DFT results

trigonal TiNbCN (P3m1, no. 156), B substitutional on C (BC), x_B = 25%
functional: GGA-PBEsol
a-axis lattice constant: 2.981 Å
lattice parameter c: 5.544 Å
⟨dNN⟩ (dopant site, 6-fold coordination): 2.233 Å
relative variation of the volume per atom: 1.615 %

AlB2-type YB2, (11-20) surface, 8.2 Å thick film
functional: GGA-PBEsol
work function φ: 3.1 eV

cubic RhAl3 (Pm-3m, no. 221)
functional: GGA-PBEsol
a-axis lattice constant: 3.843 Å
density: 5.379 g/cc
average nearest-neighbour interatomic distance: 2.717 Å
minimum interatomic distance: 2.717 Å

hexagonal GaS
functional: r2SCAN+D3(BJ)
volume: 22 Å³/atom
experiment: volume = 21.57 Å³/atom (diffraction)

hexagonal H2CdO2, two-dimensional (2D) nanosheet, 1 layer thick
functional: HSE06@PBE
computed Eg: 3.9 eV
experiment: H2CdO2 (P-3m1): band gap = 4.45 eV (nanostructure, 40 nm, optical absorption)

Si-I, (111) surface, H-passivated thin film, t = 15.7 Å
functional: GGA-PBEsol
z_max − z_min of the non-H nuclei in the slab: 13.28 Å
smallest separation between two non-hydrogen atoms: 2.346 Å

orthorhombic RuCuAl2 (Cmmm, no. 65), neutral Ru-on-Cu antisite defect (RuCu) (next to 8 Al, 3 Cu and 3 Ru), 32-atom supercell, referenced to the pure elements
functional: GGA-PBEsol
formation energy E_f: -0.8 eV

tetragonal Pb2CaWO6 (I4/m, no. 87)
functional: GGA-PBEsol
remark: doubtful
electron band mass: 0.81 m₀

triclinic ordered YIn0.5Ga4.5N6 (P1, no. 1)
functional: GGA-PBE
electron band mass: 0.15 m₀

trigonal MoSeTe (P3m1, no. 156), two-dimensional (2D) nanosheet, 1 layer thick
functional: LDA
remark: doubtful
ionization potential (IP): 5.6 eV

monoclinic In4Ga3P6As (Cm, no. 8), neutral P-on-In antisite defect (PIn) (site 3 of 4), 28-atom supercell, referenced to the pure elements
functional: r²SCAN
formation energy E_f: 2.6 eV

FeCoPtNi (Pmmm), Al substituting for Co, 1 in 8
functional: GGA-PBEsol
ΔE_sub: -1.5 eV

zinc-blende GaP (F-43m, no. 216)
functional: GGA-PBEsol
E_f: -0.4 eV/atom
experiment: formation enthalpy = -100.2 kJ/mol (zincblende, 298 K)

hexagonal close-packed Ni
functional: r²SCAN
average DOS within approximately ±0.2 eV of the Fermi level: 1.654 states/eV per atom
spin polarization near EF: -83.01 %
largest atomic spin magnetic moment: 0.805 μ_B
experiment: Ni (fcc, Fm-3m): ordered moment = 0.6 μB (for Ni, 0 K, neutron diffraction)

beta-Ta2N, (10-10) surface, 13.7 Å thick film
functional: GGA-PBEsol
computed Eg: 0.0 eV
experiment: bulk Ta2N (phase not stated): band gap = 0 eV (metallic, no gap)

rhombohedral WSSe (R3m, no. 160), two-dimensional (2D) nanosheet, number of layers: 2
functional: PBE+D3(BJ)
remark: doubtful
conduction band minimum below the vacuum level: 3.3 eV

Al2PAs (P3m1), (11-20) surface, 9.9 Å film
functional: HSEsol
conduction band minimum below the vacuum level: 3.7 eV

tetragonal Pb2ZnO3 (P4mm, no. 99)
functional: rev-vdW-DF2
a-axis lattice constant: 4.007 Å
lattice parameter c: 13.41 Å

alpha-LiGaO2 (R-3m, no. 166), (11-20) surface, 4.4 Å thick film
functional: MACE-MPA-0 (machine-learned potential)
E_surf: 1.5 J/m^2

K2HCl (R-3m), (11-20) surface, 4.3 Å film
functional: GGA-PBE
slab thickness between the outermost nuclei: 2.492 Å
minimum interatomic distance: 2.554 Å

orthorhombic YCrO3, (001) surface, 10.4 Å thick film
functional: GGA-PBEsol
remark: not the ground state
largest atomic spin magnetic moment: 2.236 μ_B

hexagonal Cr2CO (P-6m2, no. 187), (11-20) surface, 8.2 Å thick film
functional: AM05
remark: doubtful
work function φ: 4.3 eV

CsAuO (Cmcm), (100) surface, 5.8 Å film
functional: r²SCAN
average nearest-neighbour interatomic distance: 2.284 Å
slab thickness between the outermost nuclei: 3.233 Å
minimum interatomic distance: 2.027 Å

orthorhombic ordered Mg0.5Zn0.5O (Cmmm, no. 65), neutral Mg interstitial (Mg_{i}), supercell of 32 atoms
functional: HSE
computed maximum gap around the Fermi energy: 2.050 eV
computed energy gap between occupied and unoccupied states: 2.050 eV
experiment: Mg0.5Zn0.5O (alloy, P63mc): band gap = 4.5 eV (film)

rhombohedral In2O3, Ce substitutional on In (CeIn), x_Ce = 25%
functional: PBEsol+U
total spin moment per cell: 0.991 μ_B
largest atomic spin magnetic moment: 0.974 μ_B

trigonal ordered In0.25Ga0.75Se (P3m1, no. 156), Sn substitutional on In (SnIn), sublattice concentration 1/4
functional: r2SCAN+D3(BJ)
ΔE_sub: 1.6 eV

Sr2Ca2SiGe (Pmn21), (100) surface, 4.9 Å film
functional: GGA-PBE
remark: doubtful
computed Eg: 0.3 eV

orthorhombic ZrSnS4 (Imma, no. 74)
functional: LDA
E_f: -1.0 eV/atom

TaNbO5 (Pm), neutral Ta vacancy, 28-atom cell, from the pure elements
functional: LDA
remark: doubtful: it includes the strain energy of another functional's geometry
formation energy E_f: 18.7 eV

α-quartz GeO2, (0001) surface, 9.6 Å thick film
functional: PBE+D3(BJ)
conduction band minimum below the vacuum level: 5.0 eV

tetragonal Bi2O2Se (I4/mmm, no. 139), neutral O interstitial (O_{i}), 25-atom supercell, referenced to the pure elements
functional: SevenNet-0 (machine-learned potential)
formation energy E_f: -0.5 eV

trigonal IrCu2 (P-3m1, no. 164), neutral H interstitial defect (H_{i}), biaxially strained by -1.5% in the (0001) plane ({111} in cubic notation), cell of 27 atoms
functional: GGA-PBE
maximum atomic displacement in the host lattice: 0.036 Å